DFT results

| compound | space group | system | theory | cell volume per atom [Å3/atom] | measured |
|---|---|---|---|---|---|
| Ta$_7$NbPt$_2$ | Amm2 | - | DFT-r2SCAN | 17.4 | - |
| TiNbCoSi$_2$ | I$\bar{4}$m2 | under 7.5 GPa | SevenNet-0 (machine-learned potential) | 14.5 | - |
| hcp Cd | P6$_3$/mmc | uniaxial strain ε = -2.25% along [11$\bar{2}$0] | DFT-PBEsol | 20.8 | unstrained Cd (P63/mmc): volume 21.59 Å³/atom (diffraction) |
| W$_3$SSe$_5$ | P3m1 | - | rVV10 | 20.9 | - |
| CdMgTe2 | P4/mmm | - | DFT-HSE06 | 27.2 | - |
| β-MoB | Cmcm | under biaxial strain of +3.6% in the (100) plane | MACE-MPA-0 (machine-learned potential) | 10.8 | unstrained MoB (I41/amd): volume 10.23 Å³/atom (diffraction) |
| BaSrSn$_2$Te$_4$ | P2/m | - | DFT-r2SCAN | 36.9 | - |
| Li2InGaSe4 | I-4 | at 4.5 GPa | DFT-HSE06 | 22.5 | - |
| InGa$_3$P$_3$As | R3m | under biaxial strain of -0.5% in the (0001) plane | DFT-r2SCAN | 22.0 | - |
| IrAl$_7$ | Pmmm | - | DFT (LDA) | 15.0 | - |
| HfPdCuGe$_2$ | I$\bar{4}$m2 | - | N12 | 15.5 | - |
| Zr$_8$Ni$_3$Ge | P422 | - | DFT-PBEsol | 18.2 | - |
| ZnInAlO$_4$ | Imma | - | PET-MAD-S 1.6 (machine-learned potential) | 11.0 | - |
| ScAuC$_2$ | Amm2 | - | DFT-PBEsol | 13.2 | - |
| HfZr$_2$Pt$_3$Zn$_3$ | Amm2 | - | DFT-r2SCAN | 17.3 | - |
| TaNbMo | Imma | - | r2SCAN+SOC | 17.7 | - |